Computed values

double perovskite Ca2O6SbSc (10-1) | r2SCAN | surface formation energy: 1.47 J/m²
2H-tungsten telluride (space group P63/mmc, hexagonal) | HSE06 | m*_DOS,e (HSE06): 1.53 mₑ | n-type Fermi surface complexity factor Nv*K* from HSE06: 6.2 | effective mass m* of electrons along the axis of smallest mass from the HSE06 hybrid functional: 0.42 mₑ | effective mass m* of electrons along the axis of largest mass from the HSE06 hybrid functional: 0.54 mₑ | min[E_CB2(k) − E_CB1(k)] for k near the CBM (HSE06): 0.02 eV | assured Fermi surface complexity factor for electrons from HSE06: 5.9
Bi8K2Se13 (space group C2/m, monoclinic) | r2SCAN+rVV10 | elastic shear modulus: 18 GPa | tensile modulus: 46 GPa
calcium scandate (CaSc2O4) (space group Cmce, orthorhombic), (100) surface plane | r2SCAN | surface formation energy: 0.82 J/m²
AgCl5Fe (010) (space group C2/c, monoclinic) | r2SCAN+rVV10 | surface formation energy: 0.23 J/m²
CdK4P2 (0001) (space group R-3m, rhombohedral) | r2SCAN | IP: 2.60 eV
Bi2Si3O9 (space group P63/m) | HSE06 | theoretical minimum direct band gap: 5.03 eV
RbSc(SeO3)2 (space group R-3m) | HSE06 | theoretical band-gap energy: 4.88 eV; vs measured: RbSc(SeO3)2 (P63mc): optical gap = 4.9 eV (298 K, UV-vis diffuse reflectance)
NdCdGa (space group P-62m) | r2SCAN | ρ: 7.65 g/cm^3 | energy above the convex hull of competing phases: 0 meV per atom | Fermi-level density of states: 0.13 per eV per atom
LuPt2B (space group P6222) | linear response in r2SCAN | total EPC strength: 0.17
half-Heusler lithium zinc arsenide (space group F-43m, cubic) | strained cells' stresses (r2SCAN+rVV10) | longitudinal modulus used as AMSET input: 127 GPa
Cl6CrIn (space group C2, monoclinic) | r2SCAN | formation energy: -1.46 eV/atom
Al2HfO5 (space group Cmcm, orthorhombic) | r2SCAN | formation energy: -3.40 eV/atom
Hf4HgRh (space group P4/mmm, tetragonal) | PBEsol | elastic shear modulus: 55 GPa | tensile modulus: 145 GPa
bromine nitrate (NO3Br) (space group P212121, orthorhombic) | r2SCAN+D4 | total magnetic moment per atom: 0.00 Bohr magnetons per atom
Cu3Nb4 (space group P6/mmm, hexagonal) | r2SCAN | total magnetic moment per atom: 0.00 Bohr magnetons per atom
MnO8Ta2Zn2 (space group C2/c, monoclinic) | r2SCAN | bulk modulus B: 145 GPa
Fe4GaAl3 (space group Pmmm) | r2SCAN | elastic shear modulus: 80 GPa | tensile modulus: 202 GPa
Y5SiTe4 (space group I4/m) | r2SCAN+rVV10 | formation energy: -1.50 eV/atom
F2Hg3 (space group Fdd2, orthorhombic) | r2SCAN+D4 | ρ: 10.48 g/cm^3 | energy above the convex hull of competing phases: 52 meV per atom
ScSbTe (space group Pnma), (001) surface | r2SCAN+rVV10 | IP: 4.65 eV
ordered Hf0.5Ti2.5N2 (space group C2/m, monoclinic) | r2SCAN, intrinsic part, bands filled at 300 K | collinear spin Hall conductivity from r2SCAN with spins parallel to the spin current: 56 ħ/e S/cm | spin Hall conductivity (r2SCAN): -81 ħ/e S/cm
La5Sn2Bi2 (space group Cmce) | r2SCAN | spectral width of the hyperbolic region: 0.00 eV | chroma C*: 2 | CIE 1976 lightness (L*): 70 | a* (+ red, − green): -2 | b*: -1 | lowest of the three principal plasma energies: 1.24 eV
As2OSe2 (space group P-1), (10-1) surface | r2SCAN+rVV10 | surface formation energy: 0.19 J/m²
Cs2CaSe2 (space group Ibam) | r2SCAN+rVV10 | ρ: 3.75 g/cm^3 | energy above the convex hull of competing phases: 58 meV per atom | cohesive energy per atom: 3.50 eV/atom
BiCY3 (space group Pm-3m, cubic) | r2SCAN, intrinsic part, bands filled at 300 K | spin Hall conductivity (r2SCAN): -110 ħ/e S/cm | collinear spin Hall conductivity from r2SCAN with spins parallel to the spin current: 0 ħ/e S/cm
chrome carbide (Cr3C2) (space group Pnma, orthorhombic) | r2SCAN, with independent particles | Im(ñ) of the film at 193 nm: 2.58 | film refractive index at 193 nm: 2.08
Na4PbSe6Si2 (space group C2, monoclinic) | HSE06 | theoretical minimum direct band gap: 2.81 eV | theoretical band gap with SOC: 2.28 eV
Cu2HfSe3 (space group C2/m) | r2SCAN | elastic shear modulus: 26 GPa | tensile modulus: 68 GPa
BMnO3 (space group C2/c, monoclinic) | HSE06 | theoretical minimum direct band gap: 2.69 eV
InO9Ta3 (space group P21/m, monoclinic) | r2SCAN | ρ: 8.49 g/cm^3 | energy above the convex hull of competing phases: 55 meV per atom | cohesive energy per atom: 6.81 eV/atom
BiScS3 (space group R3c), (11-26) surface | r2SCAN+rVV10 | surface formation energy: 0.71 J/m²